Compound, Symmetry, Case, measured, Method, Remark, Result
Sc6RuSe2, P-62m, at 3 GPa, -, DFT-PBEsol, -, density of states within about 0.2 eV of the Fermi level 0.952 states/eV per atom
ZrIn3La3Te8, "R-3m, No. 166", -, -, DFT-PBEsol, -, volume 35.5 Å³ per atom
Li3PdGa2Al3, P-62m, -, -, DFT (r2SCAN), -, shear modulus (Hill average) 38.43 GPa; Young's modulus (Hill average) 97.74 GPa; elastic constant C11 148.3 GPa; elastic constant C12 38.38 GPa; elastic constant C13 38.78 GPa; elastic constant C33 116.9 GPa
Au5Ag5Pt2, "Pmmm, No. 47", -2% uniaxial strain along [010], -, DFT (r2SCAN), -, volume 16.9 Å³ per atom
CaSi2, "P4_332, No. 212", on the lattice of SrSi2, "unstrained CaSi2 (layered Zintl phase, R-3m): highest zone-centre phonon = 415 cm⁻¹ (powder, Raman spectroscopy)", DFT-PBEsol, without LO-TO splitting, highest zone-center phonon 406 cm⁻¹
PtLiRbF6, "P-31c, No. 163", -, -, DFT (r2SCAN), -, volume 16.5 Å³ per atom
Ti3TaC4, "Pm-3m, No. 221", -, -, DFT (r2SCAN), -, density 7.407 g/cm³; mean distance to the nearest neighbour 2.186 Å; lattice constant a 4.371 Å; mean distance from the Ti site to its 6 nearest neighbours 2.186 Å
Zn4Hg3CdSe8, "P3m1, No. 156", -, -, SevenNet-0 (machine-learned potential), without LO-TO splitting, highest zone-center phonon 201 cm⁻¹
LiNbO3-type TiZnO3, -, +2.4% uniaxial strain along [0001], unstrained TiZnO3 (R-3): band gap = 3.1 eV, DFT (r2SCAN), -, calculated band gap 3.22 eV
ZnCaSr4, "P4/mmm, No. 123", "-3.6% biaxial strain in the (001) plane, other dimensions held", -, optPBE-vdW, -, "density of states within about 0.2 eV of the Fermi level 1.085 states/eV per atom; energy relative to the unstrained cell 14.11 meV/atom; mean in-plane stress, positive in tension -1.515 GPa"
W5Cr2, "C2/m, No. 12", -2.4% biaxial strain in the (010) plane, -, PBEsol+DMFT, -, largest lasting moment of a d shell in the paramagnet 0.154 μB; largest instantaneous moment of a d shell 1.846 μB; mass enhancement of the quasiparticles 1.097
PbSiO3, "Pmmn, No. 59", -, "PbSiO3 (alamosite, P2/c): formation enthalpy = -273.83 kcal/mol", hybrid DFT (HSE06), doubtful: it includes the strain energy of another functional's geometry, formation energy -1.83 eV per atom
WCoSb2, "P6_3/mmc, No. 194", -, -, DFT-PBEsol, without LO-TO splitting, highest zone-center phonon 245 cm⁻¹
Mo5Ta2, "C2/m, No. 12", -, -, DFT-PBEsol, without LO-TO splitting, highest zone-center phonon 263 cm⁻¹
WSr2O4, "I4/mmm, No. 139", +2% biaxial strain in the (100) plane, -, MACE-MPA-0 (machine-learned potential), -, "energy relative to the unstrained cell 6.334 meV/atom; mean in-plane stress, positive in tension 3.255 GPa"
Al4Ni5Mn, "P4/mmm, No. 123", -, -, DFT-PBEsol, -, volume 11.7 Å³ per atom